First-principles data

Experiment gives WB (I41/amd) a bulk modulus of 381 GPa (powder, radial X-ray diffraction in a diamond anvil cell to 36 GPa).
Task: estimate the r2SCAN meta-GGA result for beta-WB (space group Cmcm).
Answer: B0 361 GPa

Task: estimate the r2SCAN+rVV10 result for ordered In1.5Ga1.5AsSe3 (space group P2, no. 3).
Answer: B0 39 GPa

Task: estimate the r2SCAN+rVV10 result for W7Ta (space group Im-3m, no. 229).
Answer: B0 312 GPa

Q: What does r2SCAN meta-GGA give for Au3K2Si4O8 (space group P-1, no. 2)?
A: The B0 is 56 GPa.

Q: What does r2SCAN+rVV10 give for PtLa2N2 (space group I4/mmm, no. 139)?
A: The B0 is 131 GPa.

Q: What does r2SCAN+rVV10 give for Ga4HgAs4Se (space group R3m, no. 160)?
A: The B0 is 70 GPa.

Task: estimate the r2SCAN meta-GGA result for Eu6TeO12 (space group R-3, no. 148).
Answer: B0 139 GPa

When TiCaO3 (Pnma) is measured, the bulk modulus is 175 GPa (ultrasonic interferometry).
Task: estimate the r2SCAN+U result for TiCaO3 (space group R-3, no. 148).
Answer: B0 151 GPa

Q: What does r2SCAN meta-GGA give for Mg6Cu16Si7-type Ni16Zr6Ge7?
A: The B0 is 190 GPa.

Q: What does r2SCAN meta-GGA give for Pt8Y (space group I4/mmm, no. 139)?
A: The B0 is 227 GPa.

Task: estimate the r2SCAN meta-GGA result for ThCu2Zn3 (space group P6/mmm).
Answer: B0 114 GPa

Q: What does r2SCAN meta-GGA give for TaO2I (space group Cmcm, no. 63)?
A: The B0 is 50 GPa.

Task: estimate the r2SCAN meta-GGA result for Ti6Zr2GdBa6KO24 (space group Cm, no. 8).
Answer: B0 128 GPa

Q: What does r2SCAN meta-GGA give for Lu2Ge2O7 (space group C2/m, no. 12)?
A: The B0 is 142 GPa.

Q: What does r2SCAN meta-GGA give for LiVO8P2 (space group P2_1/c, no. 14)?
A: The B0 is 23 GPa.

Task: estimate the r2SCAN meta-GGA result for YGeTe3 (space group C2/m, no. 12).
Answer: B0 16 GPa

Task: estimate the r2SCAN+rVV10 result for Lu2SeS2 (space group C2/c, no. 15).
Answer: B0 79 GPa

Q: What does r2SCAN+rVV10 give for antiperovskite Mg3SbN?
A: The B0 is 88 GPa.

Q: What does r2SCAN meta-GGA give for In2Fe5Ti6 (space group R-3m, no. 166)?
A: The B0 is 114 GPa.

Task: estimate the r2SCAN meta-GGA result for IrRe (space group P-6m2, no. 187).
Answer: B0 398 GPa

Q: What does r2SCAN meta-GGA give for Zr4Sc3CsN8 (space group P3m1, no. 156)?
A: The B0 is 178 GPa.

Q: What does r2SCAN meta-GGA give for PbPt2Te (space group P-6m2, no. 187)?
A: The B0 is 118 GPa.

Task: estimate the r2SCAN+rVV10 result for MgCaTe2 (space group R-3m, no. 166).
Answer: B0 46 GPa

Q: What does r2SCAN meta-GGA give for Ni4Fe5 (space group I4/mmm, no. 139)?
A: The B0 is 192 GPa.

Task: estimate the r2SCAN meta-GGA result for Ti2HfAgSe6 (space group P-31m, no. 162).
Answer: B0 46 GPa

Task: estimate the r2SCAN meta-GGA result for HfY2O5 (space group C2/c, no. 15).
Answer: B0 101 GPa

Q: What does r2SCAN+rVV10 give for Ba3GeO (space group Pbcm, no. 57)?
A: The B0 is 43 GPa.

Q: What does r2SCAN+rVV10 give for NbTaO5 (space group Cc, no. 9)?
A: The B0 is 134 GPa.

Q: What does r2SCAN meta-GGA give for GaPdNd (space group Pnma, no. 62)?
A: The B0 is 92 GPa.

Q: What does r2SCAN+rVV10 give for Al2Ge5O13 (space group P-1)?
A: The B0 is 249 GPa.

Task: estimate the r2SCAN meta-GGA result for Al2InBeAsSe3S (space group P1, no. 1).
Answer: B0 46 GPa

Task: estimate the r2SCAN meta-GGA result for Cs2LaPd5As2 (space group Cmcm).
Answer: B0 28 GPa